Computed values

Formula  Symmetry  Functional  Remark  Result  lab value
NaBaZrSbO6  R-3  HSE06  -  calculated Eg (direct) 5.26 eV  -
barium lead iodide BaPbI  R-3m  HSE06  -  calculated Eg (direct) 0.28 eV  -
barium tungsten rhenium oxide Ba2WRe2O12  C2/c  HSE06  -  calculated Eg (direct) 4.91 eV  -
dysprosium orthogallate  Fddd  HSE06  4f levels left out  calculated Eg (direct) 4.79 eV  -
thallium indium gallium nitride TlInGa2N4  I-42m  HSE06  -  calculated Eg (direct) 0.74 eV; calculated SOC-corrected band gap 0.74 eV  -
HgIn2SnP4  I-42m  HSE06  -  calculated Eg (direct) 0.90 eV  -
NaAuCl4  Cmc21  r2SCAN  -  calculated Eg (direct) 1.91 eV; calculated SOC-corrected band gap 1.77 eV  -
beryllium hydrogencarbonate  C2/c  HSE06  -  calculated Eg (direct) 8.32 eV  -
Sr2CdS2F2  P42/nmc  r2SCAN  -  calculated Eg (direct) 2.92 eV  -
indium aluminum arsenide InAlAs2  Pna2_1  HSE06  -  calculated Eg (direct) 1.60 eV; calculated SOC-corrected band gap 1.49 eV  -
copper gallium hafnium sulfide CuGaHfS3  Cmcm  HSE06  -  calculated Eg (direct) 1.44 eV  -
cadmium metatitanate  P6_3/mmc  HSEsol  -  calculated Eg (direct) 2.55 eV; mass per unit volume 5.79 g cm⁻³; decomposition energy (negative if stable) 196 meV/atom  CdTiO3 (orthorhombic, Pnma): density = 6.5 g/cm³ (298 K); CdTiO3 (Pnma): band gap = 2.8 eV (powder, diffuse reflectance)